DFT (PBEsol) gives scheelite-type YAsO4 (I41/a) a calculated widest gap near the Fermi level of 3.742 eV and a calculated gap between filled and empty levels of 3.742 eV.

r2SCAN+rVV10 gives an As-for-Te substitution (site 4 of 5) in ordered W0.5Mo0.5Te1.25S0.25Se0.5 (No. 8) (substitution level 1/10) a calculated widest gap near the Fermi level of 0.518 eV and a calculated gap between filled and empty levels of 0.000 eV.

HSE06@PBE gives ordered Ge1.5Si1.5N4 (No. 174) a calculated widest gap near the Fermi level of 4.772 eV and a calculated gap between filled and empty levels of 4.772 eV.

DFT (PBEsol) predicts that a neutral Pt monovacancy (next to 6 S) in a sheet of ordered PtSe0.25S1.75 (36-atom simulation cell) has a calculated widest gap near the Fermi level of 0.961 eV and a calculated gap between filled and empty levels of 0.195 eV.

DFT (PBEsol) gives a S-for-P substitution in ordered GaP0.5As0.5 (No. 156) (25% S-doped) a calculated widest gap near the Fermi level of 0.372 eV and a calculated gap between filled and empty levels of 0.000 eV. Experiment gives undoped GaP0.5As0.5 (alloy, F-43m) a band gap of 2.0 eV (300 K).

PBE0@PBE predicts that Al substituting for Ga in In3GaO6 (R3) (1 in 4) has a calculated widest gap near the Fermi level of 3.414 eV and a calculated gap between filled and empty levels of 3.414 eV.

DFT (PBEsol) predicts that a neutral K vacancy in KTaO3 (Pm-3m) (40-atom cell) has a calculated widest gap near the Fermi level of 2.214 eV and a calculated gap between filled and empty levels of 0.000 eV. Experiment gives undoped KTaO3 (Pm-3m) a band gap of 3.6 eV (powder, diffuse reflectance absorption spectroscopy).

PBEsol0 gives a neutral Al-on-In antisite in ordered CuIn0.5Al0.5O2 (No. 164) (32-atom simulation cell) a calculated widest gap near the Fermi level of 2.990 eV and a calculated gap between filled and empty levels of 2.990 eV.